Calculated properties

B2 ZrRu [Pm-3m] by WC => volume 16.9 Å³ per atom [lab value: volume = 17.16 Å³/atom (diffraction)]
ScFe5 [P6/mmm], under 2 GPa by PBE => net magnetic moment 1.49 μB per atom
Co3Pt2Ni3 [P-4m2], (001) plane strained biaxially by +1.6% by LDA => strain normal to the (001) plane -1.858 %
HfNbZr2S8 [C222] by PET-MAD-S 1.6 (machine-learned potential) (remark: without LO-TO splitting) => highest zone-center phonon frequency 418 cm⁻¹
α-Al2O3 [R-3c] by PBE => theoretical smallest direct gap 5.850 eV [lab value: band gap = 8.8 eV (α, 300 K)]
Mo6AgS8 [R-3], +1.5% uniaxial strain along [1-100], other dimensions held by PBE => energy relative to the unstrained cell 1.209 meV/atom, uniaxial stress, positive in tension 1.449 GPa
Mo2SSeTe2 [P3m1] by GW (G0W0@PBE) => theoretical smallest direct gap 1.332 eV
InAuSb2 [P3m1] by PBEsol (remark: without LO-TO splitting) => highest zone-center phonon frequency 172 cm⁻¹